Calculated properties

Within r2SCAN meta-GGA, triclinic Cu7B6Se6 [P-1, no. 2] is found to have a cell volume per atom of 15.0 Å3/atom. monoclinic Cu2Ga4Te7 [C2, no. 5] was studied in HSE06 hybrid DFT, where its cell volume per atom equals 29.3 Å3/atom. Within r2SCAN meta-GGA, tetragonal Sr3La2Bi2Sc2O7 [I4/mmm, no. 139] is found to have a cell volume per atom of 19.7 Å3/atom. hexagonal Zr2H3Se [P6_3/mmc, no. 194] was studied in r2SCAN meta-GGA, where its cell volume per atom equals 11.4 Å3/atom. Within HSE06 hybrid DFT, hexagonal Ag3Cu3Pa4Ta2N12 [P-62m, no. 189] is found to have a cell volume per atom of 15.2 Å3/atom. Within HSE06 hybrid DFT, trigonal Ta5Nb3O12 [P321, no. 150] is found to have a cell volume per atom of 11.3 Å3/atom. monoclinic CaAlSiO4F [C2/c, no. 15] was studied in r2SCAN meta-GGA, where its cell volume per atom equals 10.8 Å3/atom. When it is measured, the volume is 10.76 Å³/atom (diffraction). Within r2SCAN meta-GGA, orthorhombic Hf2O(PO4)2 [Cmce, no. 64] is found to have a cell volume per atom of 13.0 Å3/atom. Within r2SCAN meta-GGA, Mg2TaON2 [P-3m1] is found to have a cell volume per atom of 10.1 Å3/atom. tetragonal LiHgTaS4 [I-4, no. 82] was studied in r2SCAN+rVV10, where its cell volume per atom equals 23.7 Å3/atom. Within DFT (PBEsol), hexagonal Lu3Sc2Ge3 [P6_3/mcm, no. 193] is found to have a cell volume per atom of 21.0 Å3/atom. Within r2SCAN meta-GGA, tetragonal HgGe6SiSb2 [I-4m2, no. 119] is found to have a cell volume per atom of 25.9 Å3/atom. Within r2SCAN meta-GGA, triclinic Ni4Ge5Te3 [P-1, no. 2] is found to have a cell volume per atom of 18.0 Å3/atom. Within DFT (PBEsol), orthorhombic ZrCoP [Pnma, no. 62] is found to have a cell volume per atom of 13.5 Å3/atom. Ti2O2N [C2/c] was studied in r2SCAN meta-GGA, where its cell volume per atom equals 10.7 Å3/atom. Within r2SCAN meta-GGA, tetragonal Na2HgSiO4 [I-42m, no. 121] is found to have a cell volume per atom of 13.8 Å3/atom. Within r2SCAN meta-GGA, trigonal Al2WSi2O3N4 [P3m1, no. 156] is found to have a cell volume per atom of 10.3 Å3/atom. Within r2SCAN+U, CaCuO2 [C2/m] is found to have a cell volume per atom of 12.1 Å3/atom. Within r2SCAN meta-GGA, tetragonal MgCu2Ge [I4_1/amd, no. 141] is found to have a cell volume per atom of 15.2 Å3/atom. Within r2SCAN meta-GGA, Mg3Sn2 [R-3c] is found to have a cell volume per atom of 25.1 Å3/atom. Within r2SCAN meta-GGA, ScTc2 [Fd-3m] is found to have a cell volume per atom of 16.8 Å3/atom. rhombohedral Li2PtC6 [R-3m, no. 166] was studied in HSE06 hybrid DFT, where its cell volume per atom equals 15.7 Å3/atom. BaMn2As2 [I4/mmm] was studied in r2SCAN meta-GGA, where its cell volume per atom equals 23.4 Å3/atom. rhombohedral Sc2B2O [R-3m, no. 166] was studied in r2SCAN meta-GGA, where its cell volume per atom equals 10.4 Å3/atom.